Compound & Symmetry & Method & Remark & Mean atomic volume [Å³/atom] & expt. \\
\hline
ZrTi2TaN & P4/mmm, No. 123 & SevenNet-l3i5 (machine-learned potential) & - & 16.0 & - \\
BiSeCl (bismuth selenide chloride) & Pnma, No. 62 & vdW-DF-C09 & - & 26.9 & - \\
Au3Cu4 & Fmmm, No. 69 & GGA-PBEsol & - & 13.8 & - \\
Al3GaSe2S2 & Cm, No. 8 & r2SCAN+D3(BJ) & doubtful & 24.1 & - \\
MgYPt2 & Fm-3m & r²SCAN & - & 18.7 & - \\
Sn2PtS6 & C2/m & SevenNet-l3i5+D3(BJ) (machine-learned potential) & - & 20.7 & - \\
VS2H & R3m, No. 160 & vdW-DF2 & - & 14.7 & - \\
La2WN4 & Fddd, No. 70 & HSE & - & 16.9 & - \\
Co5Si & P4/mmm, No. 123 & PET-OMat-S (machine-learned potential) & - & 10.8 & - \\
YSc2H3I6 & Cm, No. 8 & PET-OMat-S+D3(BJ) (machine-learned potential) & - & 23.8 & - \\
MoNiSi & Pnma, No. 62 & PET-OMAD-S (machine-learned potential) & - & 12.4 & - \\
FeNi6Ga & P4/mmm, No. 123 & MACE-MPA-0 (machine-learned potential) & - & 11.3 & - \\
In4AlP4Sb & Cm, No. 8 & MACE-MPA-0+D3(BJ) (machine-learned potential) & - & 26.1 & - \\
HfS2 (hafnium(IV) sulfide) & R-3m, No. 166 & r2SCAN+D3(BJ) & - & 22.7 & - \\
AgAu3O6 & P1 & HSE & - & 13.2 & - \\
MgZn5S2Se4 & Cm, No. 8 & r²SCAN & - & 22.2 & - \\
BaO6Cl2 & Fdd2, No. 43 & GGA-PBEsol & - & 16.8 & - \\
Sc4MnCu3 & Pmmm & r²SCAN & - & 17.7 & - \\
LaZrCu & Cmcm, No. 63 & MACE-MPA-0 (machine-learned potential) & - & 23.8 & - \\
CaIn2SnBi2 & Pmc2_1, No. 26 & r²SCAN & - & 30.8 & - \\
Cs2K2Na4TeSe3 & Pm, No. 6 & GGA-PBEsol & - & 32.3 & - \\
NbTe4 (niobium tetratelluride) & P4/mcc, No. 124 & BEEF-vdW & - & 30.7 & volume 27.67 Å³/atom (diffraction) \\
CrIr6Pd & P4/mmm, No. 123 & PET-OMat-S (machine-learned potential) & - & 14.2 & - \\
Cs3La3Te5S & Cm, No. 8 & PET-OMAD-S (machine-learned potential) & - & 40.2 & - \\